{"compound": "In2O3", "space_group": "Pbcn", "method": "PBE0@PBE", "computed band gap [eV]": 3.2, "lab value": "In2O3 (bixbyite, Ia-3): optical gap = 3.71 eV"}
{"compound": "monoclinic InNbO4", "system": "Ti substitutional on Nb, site fraction 1/4", "method": "DFT-PBEsol", "cell spin magnetic moment [μB]": 1, "largest local magnetic moment (spin contribution) [μB]": 0.120}
{"compound": "rocksalt PbTe", "system": "Sb substitutional on Te, site fraction 1/16", "method": "DFT-PBE", "computed maximum gap around the Fermi energy [eV]": 0.640, "computed ε(lowest unoccupied) − ε(highest occupied) [eV]": 0.000, "lab value": "undoped PbTe (rock salt, Fm-3m): band gap = 0.19 eV (4 K, earlier experiment)"}
{"compound": "VTiCN", "space_group": "R3m, No. 160", "system": "Sn substitutional on Ti, dopant: Sn, 14.3%", "method": "DFT-r2SCAN", "lattice parameter a [Å]": 2.989, "c-axis length [Å]": 14.77, "⟨dNN⟩ (dopant site, 6-fold coordination) [Å]": 2.178, "ΔV_atom/V_atom [%]": 2.499}
{"compound": "In2PAs", "space_group": "R-3m, No. 166", "method": "DFT-PBEsol", "average volume per atom [Å³/atom]": 21}
{"compound": "In2GaBAl4N8", "space_group": "Cm, No. 8", "method": "PET-OMAD-S (machine-learned potential)", "average volume per atom [Å³/atom]": 11}
{"compound": "Ti2WAl9", "space_group": "P4/mmm, No. 123", "system": "Ta substitutional on Ti, site fraction 1/4", "method": "DFT-PBEsol", "N(E) within ~0.4 eV of EF [states/eV per atom]": 0.603}
{"compound": "Y2Si3N4O3", "space_group": "P-421m", "system": "(100) surface, 7.6 Å film", "method": "DFT-PBEsol", "remark": "doubtful: it includes the strain energy of another functional's geometry", "γ_surf [J/m²]": 2.5}
{"compound": "AgCu2Sn(100) surface", "space_group": "Pmn21, No. 31", "system": "8.9 Å slab", "method": "DFT-r2SCAN", "work function [eV]": 4.6}
{"compound": "Ge3Si11", "space_group": "Cm, No. 8", "system": "neutral vacancy on the Si sublattice (site 10 of 11), in the germanium-rich limit, using a cell of 56 atoms", "method": "DFT-PBEsol", "E_f [eV]": 3.4}
{"compound": "YTaO4(100) surface", "space_group": "P21, No. 4", "system": "10.2 Å slab", "method": "DFT-PBE", "remark": "doubtful: it includes the strain energy of another functional's geometry", "γ_surf [J/m²]": 1.1}
{"compound": "TiNbRu2(110) surface", "space_group": "Fm-3m, No. 225", "system": "6.6 Å slab", "method": "DFT-r2SCAN", "mean nearest-neighbour (NN) spacing [Å]": 2.634, "geometric slab thickness excluding atomic radii [Å]": 4.524, "closest atom–atom distance [Å]": 2.562}
{"compound": "InGa2AlO6", "space_group": "R3, No. 146", "system": "Pb substitutional on In, site fraction 1/4", "method": "PBE+D3(BJ)", "cell spin magnetic moment [μB]": 0.926, "largest local magnetic moment (spin contribution) [μB]": 0.430}
{"compound": "NiCuO4(110) surface", "space_group": "Imma, No. 74", "system": "7.9 Å slab", "method": "CHGNet 0.3.0 (machine-learned potential)", "γ_surf [J/m²]": 0.5}
{"compound": "W4S3O5", "system": "neutral O vacancy (site 4 of 4) in a sheet, 36-atom cell", "method": "DFT-PBE", "computed maximum gap around the Fermi energy [eV]": 0.904, "computed ε(lowest unoccupied) − ε(highest occupied) [eV]": 0.904}
{"compound": "AuAlAsBr", "space_group": "Cc", "system": "Ga substituting for Al, 1 in 8", "method": "DFT-r2SCAN", "remark": "doubtful: it includes the strain energy of another functional's geometry", "substitution energy [eV]": 0.6}